We ran GGA-PBE on a neutral O vacancy defect (site 2 of 2) in Ir4KO8 (space group I4/m) (26-atom cell) and found that its average outward relaxation of the first-neighbor shell around the defect is -0.118 Å and its largest host-atom relaxation distance is 0.184 Å.
We ran HSE06@PBE on a (1 0 0)-oriented Al3YN4 surface (space group C2/m) (14.8 Å film) and found that its calculated band gap is 2.21 eV.
We ran PET-OMAD-S (machine-learned potential) on a (1 1 0)-oriented SnZnTi2 surface (space group Pmmm) (9.5 Å film) and found that its surface energy γ is 1.33 J m⁻².
We ran HSE on a (0 0 1)-oriented diamond-cubic Ge surface (11.5 Å film, hydrogen-capped) and found that its calculated smallest direct gap is 1.518 eV.
We ran GGA-PBEsol on a neutral Mg vacancy in MgZn2Se3 (space group P3m1) (24-atom cell) (remark: doubtful: the moment doesn't fit the electron count, so bands are partly filled on this k-mesh) and found that its net spin magnetic moment per cell is 0.776 Bohr magnetons and its max. atomic spin moment ms is 0.097 Bohr magnetons.
We ran GGA-PBEsol on a (1 0 0)-oriented NiHfSi2 surface (space group Pmn2_1) (3.8 Å film) and found that its DOS within ~0.2 eV of EF is 0.410 states/eV per atom.
We ran GGA-PBE on a neutral Br-on-Cl antisite defect in ordered LiCl0.5Br0.5 (space group R-3m) (28-atom cell, from the pure elements) and found that its formation energy is 0.47 eV.
When substitutional Nb on the Ta site (site 2 of 4) in AlTa2TiC2 (space group P3m1) (25% Nb) is calculated with GGA-PBEsol, the DOS within ~0.4 eV of EF is 0.335 states/eV per atom.
When CsRbO6Cl2 (space group R3m) is calculated with PBE+D3(BJ), the CBM effective mass is 1.57 m_0.
We ran SevenNet-l3i5 (machine-learned potential) on S (space group Pm-3m) and found that its C11 is 67.01 GPa, its C12 is 80.54 GPa and its C44 is 10.80 GPa.
We ran r²SCAN on a (0 1 0)-oriented Cd3SeTe2 surface (space group Imm2) (6.7 Å film) and found that its E_vac − E_CBM is 3.79 eV.
When Mg3SiGe2N6 (space group P31m) is calculated with PET-OMAD-S (machine-learned potential), the GH is 77.89 GPa, the E_Hill is 197.8 GPa, the maximum zone-centre phonon frequency ω_max of the modelled cell is 990.8 cm-1 and the formation energy referenced to the P3m1 phases of MgGeN2 and MgSiN2 is -5.591 meV atom⁻¹.
Experiment gives WO3 (P6/mmm) a volume of 14.99 Å³/atom (diffraction). We ran PBE+U on hexagonal WO3 (space group P6/mmm) and found that its cell volume per atom is 15.4 Å³/atom.
We ran GGA-PBEsol on a (11-20)-oriented Ga2NP surface (space group P3m1) (3.6 Å film) and found that its E_vac − E_VBM is 5.42 eV.
We ran GGA-PBE on ordered Cs0.5Rb0.5Cl0.5Br0.5 (space group P4/mmm) and found that its unit-cell parameter a is 4.969 Å, its length of lattice vector c is 7.133 Å, its ρ is 3.146 g cm⁻³, its ⟨dNN⟩ is 3.514 Å, its mean nearest-neighbour (NN) distance of cesium for a coordination number of 6 is 3.531 Å and its mean nearest-neighbour (NN) distance of rubidium for a coordination number of 6 is 3.531 Å.
Measurements on Fe0.75Co0.25 (alloy, Im-3m) find a saturation moment per atom of 2.45 μB (magnetization). When CoFe3 (space group Pmma) is calculated with DFT-LDA, the net magnetization is 2.18 μB per atom.